First-principles data

WN [P6$_3$mc, #186]; PBEsol; cell parameter a: 2.889 Å; c-axis lattice parameter: 6.414 Å; density ρ: 14.17 g cm⁻³; ⟨d$_{NN}$⟩: 1.990 Å; minimum distance from W to its nearest neighbors: 1.990 Å; longest W–neighbour distance in the first coordination sphere: 2.065 Å [lab value: WN (phase not stated): density = 15940 kg/m³]
FeSe [P4/nmm, #129], -1% biaxial strain in the (001) plane; rev-vdW-DF2 (remark: doubtful); cell parameter a: 3.606 Å; c-axis lattice parameter: 5.525 Å; density ρ: 6.232 g cm⁻³; ⟨d$_{NN}$⟩: 2.298 Å; minimum distance from Se to its nearest neighbors: 2.298 Å; longest Se–neighbour distance in the first coordination sphere: 2.298 Å [lab value: unstrained FeSe (P4/nmm): density = 6.7 g/cm³ (300 K); unstrained FeSe (tetragonal PbO-type, P4/nmm): a = 3.77 Å (300 K, powder XRD)]
Mn2ZnTe3 [P-3m1], -1.5% uniaxial strain along [0001]; PBEsol; cell parameter a: 3.925 Å; c-axis lattice parameter: 9.792 Å; density ρ: 7.093 g cm⁻³; ⟨d$_{NN}$⟩: 2.779 Å; minimum distance from Mn to its nearest neighbors: 2.764 Å; longest Mn–neighbour distance in the first coordination sphere: 2.765 Å
CaAgZn [C2/m, #12], -1.5% biaxial strain in the (001) plane; PBEsol; cell parameter a: 10.40 Å; unit-cell parameter b: 4.484 Å; c-axis lattice parameter: 7.219 Å; density ρ: 5.656 g cm⁻³; ⟨d$_{NN}$⟩: 2.753 Å; minimum distance from Ca to its nearest neighbors: 3.086 Å
TaNO [C2/m, #12]; PBEsol; cell parameter a: 13.06 Å; unit-cell parameter b: 3.866 Å; c-axis lattice parameter: 6.698 Å; density ρ: 8.697 g cm⁻³; ⟨d$_{NN}$⟩: 1.947 Å; conventional unit cell angle β: 107.6 degrees [lab value: a = 12.931, b = 3.874, c = 6.698 Å (powder X-ray diffraction, on the paper's own axes)]
Al$_2$PSb [R3m, #160], at 8 GPa; PBEsol; cell parameter a: 3.968 Å; c-axis lattice parameter: 19.62 Å; density ρ: 3.849 g cm⁻³; ⟨d$_{NN}$⟩: 2.376 Å; minimum distance from Sb to its nearest neighbors: 2.520 Å; longest Sb–neighbour distance in the first coordination sphere: 2.569 Å
CdZnTe$_2$ [R3m, #160]; PBEsol; cell parameter a: 4.435 Å; c-axis lattice parameter: 21.88 Å; density ρ: 5.787 g cm⁻³; ⟨d$_{NN}$⟩: 2.678 Å
wurtzite AlSb, -3% biaxial strain in the (0001) plane; PBEsol; cell parameter a: 4.218 Å; c-axis lattice parameter: 7.275 Å; density ρ: 4.406 g cm⁻³; ⟨d$_{NN}$⟩: 2.622 Å; minimum distance from Sb to its nearest neighbors: 2.622 Å; longest Sb–neighbour distance in the first coordination sphere: 2.666 Å [lab value: unstrained AlSb (F-43m): density = 4218 kg/m³ (298 K)]
La$_2$LuAlO$_6$ [C2/m, #12], -3.6% uniaxial strain along [010]; r2SCAN; cell parameter a: 9.776 Å; unit-cell parameter b: 5.414 Å; c-axis lattice parameter: 5.732 Å; density ρ: 7.612 g cm⁻³; ⟨d$_{NN}$⟩: 2.034 Å; minimum distance from O to its nearest neighbors: 1.880 Å
GaAl7P8 [R3m]; PBEsol; cell parameter a: 3.866 Å; c-axis lattice parameter: 75.74 Å; density ρ: 2.573 g cm⁻³; ⟨d$_{NN}$⟩: 2.366 Å; minimum distance from Al to its nearest neighbors: 2.365 Å; longest Al–neighbour distance in the first coordination sphere: 2.370 Å
Y$_2$In$_2$AlN$_5$ [R-3m, #166], +2% biaxial strain in the (0001) plane; PBEsol; cell parameter a: 3.368 Å; c-axis lattice parameter: 38.95 Å; density ρ: 6.567 g cm⁻³; ⟨d$_{NN}$⟩: 2.322 Å; minimum distance from N to its nearest neighbors: 2.236 Å; longest N–neighbour distance in the first coordination sphere: 2.386 Å
SnSi$_3$ [Fmm2, #42], -1.5% biaxial strain in the (010) plane; PBEsol; cell parameter a: 3.961 Å; unit-cell parameter b: 9.743 Å; c-axis lattice parameter: 10.01 Å; density ρ: 3.490 g cm⁻³; ⟨d$_{NN}$⟩: 2.404 Å; minimum distance from Sn to its nearest neighbors: 2.526 Å